Q: What does GGA-PBEsol give for tetragonal Cu2TiZr (space group P4mm)?
A: The atomic volume is 15.4 Å³ per atom.

Q: What does GGA-PBE give for trigonal InB2N2P (space group P3m1)?
A: The atomic volume is 11.2 Å³ per atom.

Q: What does rev-vdW-DF2 give for monoclinic Al4Se3S (space group Cm)?
A: The atomic volume is 24.2 Å³ per atom.

Task: estimate the SevenNet-l3i5 (machine-learned potential) result for PdNiGe2 (space group Pmn21) (+2.25% biaxial strain in the (001) plane).
Answer: atomic volume 15.3 Å³ per atom

Q: What does MACE-MPA-0 (machine-learned potential) give for antiperovskite InLa3C?
A: The atomic volume is 27.7 Å³ per atom.

Task: estimate the PET-OMAD-S+D3(BJ) (machine-learned potential) result for orthorhombic SiS2.
Answer: atomic volume 22.2 Å³ per atom
Experiment gives SiS2 (Ibam) a volume of 24.65 Å³/atom (diffraction).

Q: What does PET-OMAD-S (machine-learned potential) give for tetragonal AsGa2AlSb4 (space group P-4m2)?
A: The atomic volume is 29.9 Å³ per atom.

Task: estimate the GGA-PBEsol result for trigonal Sn5C3Ge2 (space group P3m1).
Answer: atomic volume 20.1 Å³ per atom

Task: estimate the GGA-PBE result for RhCo (space group P-6m2) (-2% biaxial strain in the (0001) plane).
Answer: atomic volume 12.5 Å³ per atom

Task: estimate the PET-OMat-S (machine-learned potential) result for hexagonal Co3Rh (space group P-6m2).
Answer: atomic volume 11.8 Å³ per atom

Task: estimate the PET-OMAD-S (machine-learned potential) result for orthorhombic V2O5 (space group Pmmn) (+1% [100] uniaxial strain) (remark: doubtful: it relaxed to a cell whose proportions differ from the given one's by over 8%).
Answer: atomic volume 12.9 Å³ per atom
In experiments on unstrained V2O5 (Pmmn), the volume is 12.91 Å³/atom (diffraction).

Task: estimate the PET-OMat-S (machine-learned potential) result for monoclinic SnGe (space group C2/m) (ε_biax = +1.5% in the (010) plane).
Answer: atomic volume 24.2 Å³ per atom

Q: What does DFT-LDA give for rhombohedral Al2Ga3Sb4As (space group R3m)?
A: The atomic volume is 26.9 Å³ per atom.

Q: What does SCAN give for TiTaRu2 (space group P4/mmm)?
A: The atomic volume is 14.8 Å³ per atom.

Task: estimate the PET-OMat-S (machine-learned potential) result for orthorhombic NiPtCoFe (space group Pmmm) (ε_biax = +2% in the (001) plane).
Answer: atomic volume 12.6 Å³ per atom

Q: What does GGA-PBEsol give for tetragonal ZnHgTe2 (space group P-4m2)?
A: The atomic volume is 31.0 Å³ per atom.

Q: What does DFT-LDA give for orthorhombic perovskite NbKO3 (-1% [100] uniaxial strain)?
A: The atomic volume is 12.4 Å³ per atom.
When unstrained NbKO3 (Amm2) is measured, the volume is 12.94 Å³/atom (diffraction).

Task: estimate the GGA-PBE result for hexagonal close-packed Nb.
Answer: atomic volume 18.6 Å³ per atom
Experiment gives Nb (Im-3m) a volume of 18.07 Å³/atom (diffraction).

Task: estimate the SevenNet-0 (machine-learned potential) result for tetragonal PtZrPb3O7 (space group I4mm).
Answer: atomic volume 15.2 Å³ per atom

Q: What does PET-OMat-S (machine-learned potential) give for monoclinic Al6PAs5 (space group Pm)?
A: The atomic volume is 23.1 Å³ per atom.

Q: What does GGA-PBEsol give for cinnabar-type HgTe (-1.5% [1-100] uniaxial strain)?
A: The atomic volume is 29.7 Å³ per atom.
In experiments on unstrained HgTe (F-43m), the volume is 33.50 Å³/atom (diffraction).

Q: What does vdW-DF-cx give for monoclinic AlGaO3 (space group Cm)?
A: The atomic volume is 10.1 Å³ per atom.

Q: What does optB88-vdW give for CdAl (space group R-3m)?
A: The atomic volume is 20.8 Å³ per atom.

Q: What does GGA-PBEsol give for rhombohedral Ir2La3 (space group R-3)?
A: The atomic volume is 25.5 Å³ per atom.

Task: estimate the MACE-MPA-0 (machine-learned potential) result for L12 NiFe3.
Answer: atomic volume 11.6 Å³ per atom

Task: estimate the GGA-PBEsol result for epsilon-TaN (space group P-62m) (ε_biax = -3% in the (0001) plane).
Answer: atomic volume 10.8 Å³ per atom
In experiments on unstrained TaN (P-62m), the volume is 11.34 Å³/atom (diffraction).

Task: estimate the PET-MAD-S 1.6 (machine-learned potential) result for rhombohedral CaSrF4 (space group R-3m).
Answer: atomic volume 14.9 Å³ per atom

Task: estimate the EAM (force field) result for cubic Au (space group Fm-3m) (under 4 GPa pressure).
Answer: atomic volume 16.5 Å³ per atom
Measurements on Au (Fm-3m) at ambient pressure find a volume of 16.88 Å³/atom (293 K, diffraction).

Q: What does TPSS give for cubic AlN (space group F-43m)?
A: The atomic volume is 10.6 Å³ per atom.
Experiment gives AlN (P63mc) a volume of 10.43 Å³/atom (diffraction).

Task: estimate the GGA-PBE result for orthorhombic Ru5Mo3 (space group Pmm2) (ε_biax = -1.5% in the (001) plane).
Answer: atomic volume 14.3 Å³ per atom

Q: What does RPBE give for tetragonal V2Se8I (space group I422) (-0.75% [110] uniaxial strain)?
A: The atomic volume is 29.0 Å³ per atom.

Q: What does GGA-PBE give for hexagonal SnFe3Mg8 (space group P6_3cm)?
A: The atomic volume is 19.5 Å³ per atom.